Cs2SeI4 (space group I4/mmm), +2.4% biaxial strain in the (001) plane, other dimensions held by optB88-vdW → calculated band gap 1.38 eV
SnSSe (space group I4$_1$md), uniaxial strain ∥ [110]: +1.5%, transverse dimensions constant by PBEsol → calculated band gap 0.52 eV; vs expt.: SnSSe (alloy, P-3m1): band gap 1.59 eV (nanostructure, diffuse reflectance)
ScPtCu2 (space group P4/mmm), at 10 GPa by HSE06 → calculated band gap 0.00 eV
α-magnesium chloride by HSE06+D3(BJ) → calculated band gap 7.03 eV; vs expt.: band gap 9.2 eV
Al$_4$Zn$_2$Lu$_2$SiGe (space group Amm2) by HISS → calculated band gap 0.00 eV
AlSnMn (space group P4$_2$/mmc) by HSE12s → calculated band gap 0.00 eV
Al$_4$NP$_2$As (space group R3m), at the lattice parameters of Ga$_4$NP$_2$As by HSE06 → calculated band gap 0.50 eV
MgScTiCSn (space group Pmmm), +1.5% uniaxial strain parallel to [010] by HSE06 → calculated band gap 0.00 eV
Ga$_2$Co$_2$LaB (space group P4/mmm), shear strain of +3.38% between the [100] and [001] directions by SCAN+rVV10 → calculated band gap 0.00 eV
Li$_2$SrS$_2$ (space group P$\bar{3}$m1) by LDA → calculated band gap 2.99 eV
AlWO$_4$ (space group Cmmm), -1.5% uniaxial strain parallel to [001] by HSE06 → calculated band gap 0.00 eV
K2NaInF6 (space group I4/m) by HSE06 → calculated band gap 7.68 eV